First-principles data

We ran PBE0@PBE on CdZnW2O8 (space group P2) and found that its calculated direct band gap is 5.427 eV.

We ran HSE06@PBE on GaAlAsP (space group Cm, No. 8) (+1.5% uniaxial strain along [100]) and found that its calculated direct band gap is 2.255 eV.

We ran DFT-HSE06 on the calcium lead chloride Ca$_2$PbCl$_6$ (space group P$\bar{3}$m1, No. 164) and found that its calculated direct band gap is 5.259 eV.

When the tungsten molybdenum selenide WMoSe$_4$ (space group P$\bar{6}$m2, No. 187) is calculated with HSE06@PBE, the calculated direct band gap is 1.930 eV. In the lab, WMoSe4 (alloy, P63/mmc) shows a smallest direct gap of 1.6 eV (80 K, reflectance).

We ran DFT-r2SCAN on wurtzite gallium(III) phosphide and found that its calculated direct band gap is 1.738 eV. When GaP (P63mc) is measured, the band gap is 2.19 eV (nanostructure, film, 10 K, photoluminescence excitation).

When SnSi$_3$C$_4$ (space group P3m1, No. 156) (+1.5% biaxial strain in the (0001) plane) is calculated with LAK, the calculated direct band gap is 3.454 eV.

When wurtzite carborundum (-1.5% uniaxial strain along [11-20]) is calculated with GW (G0W0 from PBE), the calculated direct band gap is 5.033 eV. When unstrained SiC (cubic, F-43m) is measured, the smallest direct gap is 6.0 eV (300 K).

When GeSiO$_4$ (space group P$\bar{6}$m2, No. 187) is calculated with r²SCAN+D3(BJ), the calculated direct band gap is 5.059 eV.

When half-Heusler TaFeSb is calculated with GW (G0W0 from PBE), the calculated direct band gap is 0.948 eV.

We ran GW (G0W0 from PBE) on rock-salt lithium iodide and found that its calculated direct band gap is 6.266 eV. In experiments on it, the band gap is 6.1 eV (rock salt, mostly low-temperature values).

When In2GaAlN4 (space group Pmm2) is calculated with DFT-HSE06, the calculated direct band gap is 1.464 eV.

When HfZrTi2O8 (space group C2/m) is calculated with GW (G0W0 from PBE), the calculated direct band gap is 3.582 eV.

When HfSSe (space group P3m1) is calculated with GW (G0W0 from PBE), the calculated direct band gap is 2.382 eV.

We ran PBE0@PBE on the gallium aluminum nitride GaAl$_2$N$_3$ (space group P3m1, No. 156) (-3% biaxial strain in the (0001) plane) and found that its calculated direct band gap is 4.814 eV. When GaAl2N3 (alloy, P63mc) is measured, the band gap is 4.87 eV (film, optical transmittance and reflectance).

We ran HSE06@PBE on NaBr (sodium bromide) (space group Fm$\bar{3}$m, No. 225) (on the lattice of NaCl) and found that its calculated direct band gap is 6.008 eV. Experimentally, unstrained NaBr (NaCl structure, Fm-3m) has a band gap of 7.5 eV.

When BaGeCO (space group P3m1, No. 156) (on the lattice of PbGeCO) is calculated with DFT-HSE06, the calculated direct band gap is 1.252 eV.

We ran DFT-HSE06 on KBe$_2$BO$_3$F$_2$ (space group R$\bar{3}$c, No. 167) and found that its calculated direct band gap is 8.059 eV. Experiment gives KBe2BO3F2 (R32) an optical gap of 9.7 eV (7 K, lowest).

We ran HSE06@PBE on Rb$_2$SnBr$_6$ (rubidium hexabromostannate(IV)) (space group Fm$\bar{3}$m, No. 225) (on the lattice of Rb2SnI6) and found that its calculated direct band gap is 2.724 eV.

When SnSiO4 (space group Cmmm) is calculated with GW (G0W0 from PBE), the calculated direct band gap is 3.689 eV.

We ran r²SCAN0 on spinel magnesium cobaltite (started as Fd-3m) and found that its calculated direct band gap is 5.578 eV.

We ran r²SCAN+D3(BJ) on HfZr$_2$S$_3$Se$_3$ (space group P3m1, No. 156) and found that its calculated direct band gap is 1.542 eV.

When SiGe (space group P21/m) (+2% biaxial strain in the (001) plane) is calculated with DFT-r2SCAN, the calculated direct band gap is 0.688 eV.

We ran DFT-HSE06 on YScO$_3$ (yttrium orthoscandate) (space group R$\bar{3}$c, No. 167) and found that its calculated direct band gap is 5.390 eV.

We ran DFT-HSE06 on the aluminum yttrium oxide AlYO$_3$ (space group P3m1, No. 156) and found that its calculated direct band gap is 4.421 eV.

When CaMgRb2F6 (space group Fm-3m) (+1% uniaxial strain along [001]) is calculated with DFT-PBE, the calculated direct band gap is 6.732 eV.

When the tin zirconium oxide SnZrO$_3$ (space group R3m, No. 160) (-0.5% biaxial strain in the (0001) plane) is calculated with DFT-PBE, the calculated direct band gap is 2.779 eV.

When the tungsten molybdenum sulfide W$_3$MoS$_8$ (space group Pmm2, No. 25) (+1.6% biaxial strain in the (010) plane, other dimensions held) is calculated with HSE06@PBE, the calculated direct band gap is 2.028 eV. In the lab, Mo0.25W0.75S2 (alloy, P63/mmc) shows an optical gap of 1.9 eV (1 layer, reflectance contrast at room temperature).

We ran DFT-PBE on cubic barium dichloride and found that its calculated direct band gap is 5.612 eV.

We ran DFT-HSE06 on the titanium tin oxide Ti$_2$Sn$_3$O$_{10}$ (space group P4$_2$/mnm, No. 136) and found that its calculated direct band gap is 3.383 eV.

When ε-iron monosilicide is calculated with HSEsol (remark: doubtful: the step to a band edge, which was taken from another method's bands, may not hold here), the calculated direct band gap is 1.385 eV. When FeSi (P213) is measured, the smallest direct gap is 0.07 eV (cubic FeSi (B20), single crystal, 7 K, spectroscopic ellipsometry).

When the beryllium cadmium oxide BeCd$_3$O$_4$ (space group P3m1, No. 156) is calculated with DFT-PBEsol (remark: doubtful: the gap is so narrow that the bands may be crossed or inverted), the calculated direct band gap is 0.141 eV.

We ran DFT-PBE on LuSi$_2$NbO$_8$ (space group I$\bar{4}$m2, No. 119) and found that its calculated direct band gap is 2.677 eV.